Computed values

- ScInSiGeO<sub>7</sub> (P1, No. 1): r2SCANh calculated direct band gap 4.933 eV
- ScGaN<sub>2</sub> (Pmmn, No. 59): DFT (PBE) calculated direct band gap 1.514 eV
- wurtzite GaSb (P63mc), -1% uniaxial strain along [11-20]: DFT (r2SCAN) (remark: doubtful: the cell may not be fully relaxed) calculated direct band gap 0.431 eV [experiment: GaSb (P63mc): band gap 0.84 eV (nanostructure, monochromated valence EELS onset)]
- alpha-GeSe (Pnma): rev-vdW-DF2 calculated direct band gap 0.878 eV [experiment: smallest direct gap 1.21 eV (orthorhombic layered, 300 K, photoreflectance)]
- NaAgCl<sub>2</sub> (P-3m1, No. 164): DFT (LDA) calculated direct band gap 1.301 eV
- scheelite-type calcium molybdenum oxide (I4<sub>1</sub>/a, No. 88): HSE06@PBE calculated direct band gap 5.197 eV [experiment: band gap 4.76 eV (single crystal, optical absorption edge)]
- BN, sheet: PBEsol+D3(BJ) calculated direct band gap 4.519 eV
- CdZn<sub>5</sub>O<sub>6</sub> (P3m1, No. 156): rev-vdW-DF2 calculated direct band gap 0.167 eV
- SiO<sub>2</sub> (silicon(IV) oxide) (Cc, No. 9), at 2 GPa: RPBE calculated direct band gap 6.396 eV [experiment: SiO2 (P42/mnm) at ambient pressure: optical gap 8.75 eV (single crystal, 290 K, optical absorption threshold)]
- SnSiF<sub>8</sub>, sheet: HSEsol calculated direct band gap 6.582 eV
- SrCdAsF (P4/nmm, No. 129): HSE06@PBE calculated direct band gap 1.726 eV
- tetragonal barium metatitanate (P4mm, No. 99): DFT (r2SCAN) calculated direct band gap 2.672 eV [experiment: smallest direct gap 3.05 eV (tetragonal, single crystal, 298 K, from k^2 extrapolation, optical absorption edge)]
- chalcopyrite NaPN<sub>2</sub> (I-42d, No. 122), -1.6% biaxial strain in the (001) plane: DFT (PBEsol) calculated direct band gap 4.774 eV
- ScAlBN<sub>3</sub> (P3m1, No. 156), on the lattice of GaAlBN3: DFT (r2SCAN) calculated direct band gap 3.289 eV
- BaHf2O6Sr (P4/mmm), -2.4% uniaxial strain along [001]: DFT (PBEsol) calculated direct band gap 3.676 eV
- In<sub>7</sub>P<sub>5</sub>As<sub>2</sub> (R3m, No. 160), +2.4% uniaxial strain along [0001]: WC (remark: doubtful: the gap is so narrow that the bands may be crossed or inverted) calculated direct band gap 0.053 eV
- GaSBr (Pmmn, No. 59), -3.6% uniaxial strain along [010]: GW (G0W0 from PBE) calculated direct band gap 2.241 eV
- cubic lanthanum aluminium oxide, at 3 GPa: DFT (PBE) calculated direct band gap 3.671 eV [experiment: LaAlO3 (perovskite, R-3c) at ambient pressure: band gap 5.6 eV]
- CdZnCl<sub>4</sub> (C2/m, No. 12): HSE06@PBE calculated direct band gap 5.209 eV
- NaY<sub>2</sub>CuS<sub>4</sub> (Cmcm, No. 63), +1.5% uniaxial strain along [001], other dimensions held: DFT (PBEsol) calculated direct band gap 0.945 eV
- Zr<sub>2</sub>GeSiO<sub>8</sub> (Cmmm, No. 65): DFT (LDA) calculated direct band gap 1.101 eV
- WMoSe<sub>2</sub>Te<sub>2</sub> (P-6m2, No. 187), +1% biaxial strain in the (0001) plane: HSE06@PBE (remark: doubtful: the step to a band edge, which was taken from another method's bands, may not hold here) calculated direct band gap 1.187 eV
- InScN2 (P3m1): WC calculated direct band gap 1.438 eV
- SnO<sub>2</sub> (tin(IV) oxide) (C222<sub>1</sub>, No. 20): HSEsol calculated direct band gap 3.658 eV [experiment: SnO2 (P42/mnm): band gap 3.5 eV (approximate)]
- Ruddlesden-Popper distrontium stannate (I4/mmm, No. 139): WC calculated direct band gap 3.205 eV [experiment: Sr2SnO4 (Cmce): optical gap 4.6 eV (roughly, at an unstated temperature, by optical absorption)]
- Ga<sub>2</sub>AlAs<sub>3</sub> (P3m1, No. 156), -2.4% biaxial strain in the (10-10) plane: hybrid DFT (HSE06) calculated direct band gap 1.421 eV
- SrPbTi<sub>2</sub>O<sub>6</sub> (P4mm, No. 99): DFT (r2SCAN) calculated direct band gap 2.487 eV
- Sb<sub>2</sub>SeTe<sub>2</sub>, sheet, -0.5% uniaxial strain along a shortest lattice vector: HSE06@PBE calculated direct band gap 1.182 eV
- Al<sub>3</sub>B<sub>5</sub>N<sub>8</sub> (Pmm2, No. 25), at 0.5 GPa: HSE06@PBE calculated direct band gap 4.878 eV
- beta-trisilicon tetranitride: PBE0@PBE calculated direct band gap 6.674 eV [experiment: Si3N4 (c (cubic), Fd-3m): band gap 4.8 eV]
- zinc-blende AlP (F-43m): B3PW91 calculated direct band gap 4.611 eV [experiment: smallest direct gap 3.62 eV (experimental value from Madelung's handbook)]
- PbTiO<sub>3</sub> (lead(II) titanate) (R3m, No. 160): WC calculated direct band gap 2.236 eV